Calculated properties

## LiFeZr2O6 (Pmm2), at 8 GPa
LAK results
largest spin moment on one atom: 4.104 μB

## CuPt-ordered Ga$_{0.5}$In$_{0.5}$As (R3m)
PBE results
remark: without LO-TO splitting
top optical phonon: 241 cm-1

## Zr4HfO10 (R-3m), at 4 GPa
PBEsol results
change in volume: -1.494 %

## cubic potassium hexafluorosilicate (Fm$\bar{3}$m)
HSE06@PBE results
calculated band gap: 9.4 eV
expt.: optical gap = 9.6 eV (powder, 7.3 K, exciton peak in synchrotron VUV luminescence excitation spectrum)